Computed values

When the (001) facet of low cristobalite (SiO$_{2}$) (8.8 Å thick film) is calculated with PBEsol, the mean nearest-neighbour distance is 1.592 angstrom, the film thickness (nucleus to nucleus) is 7.909 angstrom and the minimum distance between any two atoms is 1.524 angstrom.
When the (10-10) surface of Cd3In (R-3m) (3.9 Å film) is calculated with r2SCAN, the mean density of states in a window of roughly ±0.2 eV centred on E$_{F}$ is 0.545 states/eV per atom.
When the (110) facet of face-centered cubic Pd (5.6 Å thick film) is calculated with PBE, the mean nearest-neighbour distance is 2.729 angstrom, the film thickness (nucleus to nucleus) is 4.033 angstrom and the minimum distance between any two atoms is 2.729 angstrom.
When a 2D form of FeNiI$_{2}$Br$_{2}$ is calculated with LDA, the mean density of states in a window of roughly ±0.4 eV centred on E$_{F}$ is 0.952 states/eV per atom, the spin polarization near E$_{F}$ is -48.97 % and the largest local spin magnetic moment μ$_{spin}$ is 3.361 μ_B.
When a 2D form of trigonal HfSSe (P-3m1, trigonal) (3-layer) is calculated with PBE+D3(BJ), the E$_{vac}$ − E$_{CBM}$ is 5.09 eV.
We ran r2SCAN on hexagonal Mn$_{3}$Pt (P6$_{3}$/mmc, hexagonal) and found that its volume is 11.6 Å^3/atom. In the lab, Mn3Pt (Pm-3m) shows a volume of 14.08 Å³/atom (diffraction).
We ran revPBE on the (010) facet of marcasite-type NaO$_{2}$ (13.9 Å thick film) and found that its mean density of states in a window of roughly ±0.2 eV centred on E$_{F}$ is 1.134 states/eV per atom.
We ran revPBE on monoclinic Si$_{3}$GeC$_{2}$ (Cm, monoclinic) and found that its computed bandgap is 0.00 eV.
When the (110) facet of cubic CoCuAl (F-43m, cubic) (7.8 Å thick film) is calculated with PBE, the magnetic moment per atom is 0.18 Bohr magnetons per atom.
We ran PBEsol on the point defect V$_{Mg}^{0}$ in trigonal MgAlInTiN$_{4}$ (P3m1, trigonal) (32-atom host supercell) (remark: doubtful: the moment doesn't fit the electron count, so bands are partly filled on this k-mesh) and found that its computed largest energy gap near the Fermi level is 0.340 eV and its computed gap between the highest occupied and lowest unoccupied levels is 0.000 eV.
We ran PBE on rhombohedral ZnCdSn$_{2}$O$_{6}$ (R3, rhombohedral) and found that its computed bandgap is 1.31 eV.
When a neutral Au vacancy (11-fold site) in Li4Au2SiSn (R3m) (32-atom cell) is calculated with PBEsol, the mean outward relaxation of the nearest neighbours around the defect is -0.042 angstrom and the largest host-atom relaxation distance is 0.223 angstrom.
We ran MACE-MPA-0 (machine-learned potential) on the (11-20) facet of trigonal LaYO$_{3}$ (P-3m1, trigonal) (7.5 Å thick film) and found that its surface formation energy is 1.08 J/m2.
When orthorhombic PtSi is calculated with PBE, the mean density of states in a window of roughly ±0.2 eV centred on E$_{F}$ is 0.244 states/eV per atom.
When antifluorite Rh$_{2}$P is calculated with PBE, the lattice parameter a is 5.543 angstrom. Experimentally, it has a = 5.505 Å (diffraction).
We ran LDA on the (100) surface of MgCuSe2 (Pmn21) (8.0 Å film) and found that its mean density of states in a window of roughly ±0.2 eV centred on E$_{F}$ is 0.563 states/eV per atom.